{"formula": "HfO2", "sg": "P4_2/nmc", "case": "(100) surface, thickness t = 3.5 Å", "xc": "r2SCAN", "IP [eV]": 6.42}
{"formula": "Cd2SeTe", "sg": "P3m1", "case": "(11-20) surface, 11.3 Å film", "xc": "PBE", "IP [eV]": 5.46}
{"formula": "ScH2Cl", "sg": "P6/mmm", "case": "(11-20) surface, 7.1 Å film", "xc": "LDA", "IP [eV]": 5.33}
{"formula": "Mo2S3Se", "case": "sheet", "xc": "WC", "remark": "doubtful", "IP [eV]": 5.95}
{"formula": "Y2HfO5", "sg": "Cmcm", "case": "(001) surface, thickness t = 10.9 Å", "xc": "PBEsol", "IP [eV]": 4.43}
{"formula": "GeBiSbTe4", "case": "sheet", "xc": "LDA", "remark": "doubtful", "IP [eV]": 5.44}
{"formula": "rock-salt ZnO", "sg": "Fm-3m", "case": "(110) surface, 9.1 Å film", "xc": "PBEsol", "IP [eV]": 5.20, "experimental value": "ZnO (P63mc): ionisation energy = 7.82 eV (photoemission threshold)"}
{"formula": "chalcopyrite CuInSe2", "sg": "I-42d", "case": "(110) surface, thickness t = 10.2 Å", "xc": "PBEsol", "IP [eV]": 5.03, "experimental value": "CuInSe2 (I-42d): ionisation energy = 5.65 eV (single crystal, (011) face, photoelectron spectroscopy)"}
{"formula": "MgCd2C3N6", "sg": "C2/m", "case": "(010) surface, thickness t = 10.3 Å", "xc": "HSE06@PBE", "IP [eV]": 5.74}
{"formula": "Cd3SeTe2", "sg": "I-4m2", "case": "(100) surface, thickness t = 6.8 Å", "xc": "HSE06@PBE", "IP [eV]": 5.71}
{"formula": "SnGeN2", "sg": "Ima2", "case": "(010) surface, thickness t = 3.8 Å", "xc": "SCAN", "IP [eV]": 5.18}
{"formula": "hexagonal Na3Sb", "sg": "P63/mmc", "case": "(0001) surface, 14.2 Å film", "xc": "revPBE", "IP [eV]": 2.69, "experimental value": "Na3Sb (P63/mmc): ionisation energy = 3.1 eV (film, effective photoemission threshold of photocathode)"}
{"formula": "MgH4ZnO4", "sg": "P2/m", "case": "sheet, layer number N = 1", "xc": "HSE06@PBE", "IP [eV]": 5.52}
{"formula": "RbScO2", "sg": "R-3m", "case": "(11-20) surface, thickness t = 4.8 Å", "xc": "PBE", "IP [eV]": 3.29}
{"formula": "LiNH2O3", "sg": "P21/c", "case": "sheet, 2 layers", "xc": "rev-vdW-DF2", "IP [eV]": 5.85}
{"formula": "Ga2AlN3", "sg": "Imm2", "case": "(010) surface, thickness t = 4.7 Å", "xc": "PBE", "IP [eV]": 5.31}
{"formula": "SnPtS4", "sg": "C2/m", "case": "sheet, 2-layer stack", "xc": "PBE+D3(BJ)", "IP [eV]": 6.02}
{"formula": "Pb2CdAs2", "sg": "Cmc2_1", "case": "(100) surface, thickness t = 6.7 Å", "xc": "PBE", "IP [eV]": 4.08}
{"formula": "MoSeTe", "sg": "P-3m1", "case": "sheet, 2-layer stack", "xc": "PBE0@PBE", "IP [eV]": 4.64}
{"formula": "BiSb3Te6", "case": "sheet", "xc": "r2SCAN", "IP [eV]": 4.72}
{"formula": "GeSb2Se2Te2", "sg": "R3m", "case": "sheet, layer number N = 1", "xc": "rVV10", "remark": "doubtful", "IP [eV]": 4.55}
{"formula": "SnSi2Ge3", "sg": "I-4m2", "case": "(100) surface, H-passivated thin film, t = 4.1 Å", "xc": "PBE", "IP [eV]": 4.62}
{"formula": "AgReO4", "sg": "I41/a", "case": "(001) surface, 14.5 Å film", "xc": "HSEsol", "IP [eV]": 8.67}
{"formula": "ZrSSe", "case": "sheet", "xc": "HSE06", "IP [eV]": 6.32}
{"formula": "clausthalite (PbSe)", "case": "(110) surface, thickness t = 13.2 Å", "xc": "PBE", "IP [eV]": 4.68}
{"formula": "Al5GaN6", "case": "(10-10) film, about 9 Å thick ({11-20} on the underlying hexagonal axes), with In for the outermost Al", "xc": "r2SCAN", "IP [eV]": 5.17}
{"formula": "WS2", "sg": "P6_3/mmc", "case": "sheet, 3-layer stack", "xc": "HSE06@PBE", "IP [eV]": 5.33, "experimental value": "WS2 (R3m): ionisation energy = 5.74 eV (film, 1 layer)"}
{"formula": "thortveitite-type Sc2Si2O7", "case": "(110) surface, thickness t = 15.2 Å", "xc": "PBEsol", "IP [eV]": 7.22}
{"formula": "orthorhombic tridymite (SiO2)", "sg": "C222_1", "case": "(110) surface, thickness t = 4.4 Å", "xc": "HSE06@PBE", "IP [eV]": 9.72, "experimental value": "SiO2 (amorphous): ionisation energy = 9.4 eV"}
{"formula": "Cu2InAlO4", "sg": "P-3m1", "case": "(10-10) surface, 10.6 Å film", "xc": "LDA", "IP [eV]": 5.33}
{"formula": "Mg2ZnO3", "sg": "Immm", "case": "(001) surface, thickness t = 4.5 Å", "xc": "LDA", "IP [eV]": 4.02}
{"formula": "2H-WTe2", "sg": "P63/mmc", "case": "sheet, 3 layers", "xc": "vdW-DF-cx", "IP [eV]": 4.77}